How well do first-principles methods describe Pu2C3-type La2C3?

Density
- calculated, r2SCAN+rVV10: 6.12 g/cm³
- calculated, GGA-PBE: 6.072 g/cm³
- calculated, r²SCAN: 6.04 g/cm³
- experiment: 6.079 g/cm³ (X-ray density)
- experiment: 6.08 g/cm³
- experiment: 6.078 g/cm³ (X-ray)
- experiment: 6.07 g/cm³ (Pu2C3 type, X-ray)

Lattice constant a
- calculated, r²SCAN: 8.828 Å
- calculated, GGA-PBE: 8.822 Å
- experiment: 8.818 Å (Pu2C3 type)

Volume
- calculated, r2SCAN+rVV10: 17.04 Å³/atom
- calculated, PET-OMat-S (machine-learned potential): 17.01 Å³/atom
- calculated, GGA-PBE: 17.17 Å³/atom
- calculated, GGA-PBEsol: 16.46 Å³/atom
- calculated, MACE-MPA-0 (machine-learned potential): 17.24 Å³/atom
- calculated, PET-MAD-S 1.6 (machine-learned potential): 17.01 Å³/atom
- calculated, r²SCAN: 17.24 Å³/atom
- experiment: 17.14 Å³/atom (diffraction)

Band gap
- calculated, r2SCAN+rVV10: 0.00 eV
- calculated, GGA-PBE: 0.00 eV
- calculated, LAK: 0.00 eV
- calculated, r²SCAN: 0.00 eV
- calculated, LDA: 0.00 eV
- calculated, GGA-PBEsol: 0.00 eV
- calculated, SCAN: 0.00 eV
- experiment: 0 eV (a metal, no gap)